Simulation summary

Ga3B15P16O2 [P3] (far pair) was studied in r²SCAN, where its density of states within about 0.4 eV of the Fermi energy equals 0.094 states/eV per atom.
monoclinic ordered RhAsTe0.5Se0.5 [#4] was studied in SCAN0, where its volume equals 18.1 Å³/atom.
The (001) surface of MnFe4 [I4/mmm] (21.0 Å film) was studied in PBEsol, where its surface energy σ equals 3.09 J m⁻².
A nanosheet of monoclinic Mo2WS6 [#8] (4 layers) was studied in rev-vdW-DF2, where its computed lowest direct band-gap energy E_dir equals 0.889 eV.
tetragonal Co2YBGe [#107] was studied in PBEsol, where its lowest zone-center optical phonon frequency (negative if imaginary) equals 176.1 cm^-1.
Within PBEsol, a neutral arsenic interstitial in trigonal Ga9NAs8 [#157] (36-atom cell, from the pure elements) (remark: doubtful) is found to have a defect formation enthalpy ΔH_f of 2.22 eV.
A neutral silicon-site vacancy in rhombohedral Ir3Ca2Si [#166] (24-atom cell, from the pure elements) was studied in HSE06 (remark: doubtful: it includes the strain energy of another functional's geometry), where its defect formation enthalpy ΔH_f equals 3.62 eV.
Within PET-MAD-S 1.6 (machine-learned potential), high-temperature Ir2LaSi2 is found to have a volume of 17.6 Å³/atom. When Ir2LaSi2 (I4/mmm) is measured, the volume is 17.18 Å³/atom (diffraction).
Within DSH, nickel at the zinc position in chalcopyrite ZnSiAs2 [#122] (1 in 8) (remark: doubtful) is found to have a computed largest energy gap near the Fermi level of 0.900 eV and a computed electronic gap between occupied and empty levels of 0.000 eV. As measured, undoped ZnSiAs2 (chalcopyrite, I-42d) has a band gap of 1.7 eV (298 K).
A neutral copper-site vacancy in tetragonal CuPt2Y [#123] (32-atom cell, from the pure elements) was studied in MACE-MPA-0 (machine-learned potential), where its defect formation enthalpy ΔH_f equals 0.72 eV.
Within HSE06, a neutral arsenic antisite on the phosphorus site (site 1 of 4) in monoclinic ordered AlP0.8As0.2 [#8] (50-atom cell) is found to have an average nearest-neighbor outward relaxation at the defect site of 0.061 Å and a maximum host-atom displacement of 0.063 Å.
Within SCAN+rVV10, a neutral gallium interstitial in hexagonal GaZnBa [#187] (24-atom cell, from the pure elements) (remark: doubtful: it includes the strain energy of another functional's geometry) is found to have a defect formation enthalpy ΔH_f of 0.43 eV.
A (110)-oriented slab of CuAg2Mg (about 11 Å thick, with Li for the outermost Ag) was studied in PBEsol (remark: doubtful), where its density of states within about 0.2 eV of the Fermi energy equals 0.444 states/eV per atom.
Within CAM-B3LYP, a neutral aluminum antisite on the gallium site in orthorhombic Al3GaN3P [#38] (64-atom cell) is found to have a computed largest energy gap near the Fermi level of 3.194 eV and a computed electronic gap between occupied and empty levels of 3.194 eV.
Iron at the palladium position in hexagonal PdTiGe [#189] (1 in 9) was studied in r²SCAN, where its density of states within about 0.4 eV of the Fermi energy equals 0.561 states/eV per atom, its degree of spin polarisation around E_F equals -2.59 %, its net spin magnetisation per cell equals 2.084 Bohr magnetons and its maximum atom-resolved spin moment equals 2.472 Bohr magnetons.
Within rVV10, a trigonal SnSrTeO6(11-20) slab [#149] (5.3 Å film) is found to have an IP of 6.26 eV.
orthorhombic Mo3ZrS8 [#44] was studied in r2SCAN+D3(BJ), where its cell parameter a equals 3.253 Å, its unit cell dimension b equals 24.44 Å and its unit cell dimension c equals 5.678 Å.
A nanosheet of ordered Zr0.5Ti0.5I2 was studied in r²SCAN, where its IP equals 4.32 eV.
Within OFR2, orthorhombic Al5AuIrLa [#44] is found to have a density of states within about 0.4 eV of the Fermi energy of 0.327 states/eV per atom.
monoclinic Sn5MgTe6 [#12] was studied in HSE06, where its computed bandgap energy equals 0.49 eV.
Within PBEsol, a (11-20)-oriented slab of ordered Ga0.75Al0.25P0.25Sb0.75 (about 8 Å thick (on the ordered crystal's own axes), with As for the outermost Sb) is found to have a ⟨d_NN⟩ of 2.435 Å, an out-of-plane distance between the outermost atoms of 6.543 Å and a distance from a substituent to the closest unsubstituted atom of the slab of 2.398 Å.
Within HSE12, a trigonal PbCa2Br6(10-10) slab [#162] (12.6 Å film) is found to have a computed bandgap energy of 4.95 eV.
hexagonal InPtCe [#189] was studied in OFR2, where its computed bandgap energy equals 0.00 eV. In experiments on it, the band gap is 0 eV (a metal, no gap).
Within r2SCAN+SOC, a neutral tantalum antisite on the titanium site in orthorhombic ordered TiTa0.5Nb0.5C2 [#47] (32-atom cell, from the pure elements) (remark: doubtful: it includes the strain energy of another functional's geometry) is found to have a defect formation enthalpy ΔH_f of 0.65 eV.
tetragonal Cu3Pt4W [#139] was studied in HSE06 (remark: doubtful: it includes the strain energy of another functional's geometry), where its enthalpy of formation equals -0.24 eV atom⁻¹.
Within r²SCAN, indium at the cadmium position (site 2 of 2) in monoclinic Zn3Cd2Be2S7 [#8] (1 in 6) is found to have a ΔE_sub of 1.44 eV.
Within PBEsol, a monoclinic Pd2AsTe(010) slab [#14] (6.4 Å film) is found to have a density of states within about 0.2 eV of the Fermi energy of 0.610 states/eV per atom.
Within PBEsol, a neutral yttrium antisite on the zinc site in tetragonal ZnAgY4 [#123] (24-atom cell, from the pure elements) is found to have a defect formation enthalpy ΔH_f of 1.63 eV.
a tetragonal PdRuSc2(110) slab [#123] (6.8 Å film) was studied in PET-MAD-S 1.6 (machine-learned potential), where its surface energy σ equals 1.88 J m⁻².
The (010) surface of Cu2SnTe3 [Imm2] (6.4 Å film) was studied in LDA (remark: doubtful: it includes the strain energy of another functional's geometry), where its surface energy σ equals 0.44 J m⁻².
Within r²SCAN, zinc at the gallium position in hexagonal Al5GaSrBa4 [#187] (1 in 4) is found to have a cell parameter a of 6.026 Å, a unit cell dimension c of 11.00 Å, an average distance from the impurity site to the 5 nearest atoms of 3.562 Å and a change in average atomic volume of 0.152 %.
Within evGW@r2SCAN, trigonal Nb6Mg3O11 [#164] is found to have a computed largest energy gap near the Fermi level of 1.381 eV and a computed electronic gap between occupied and empty levels of 1.381 eV.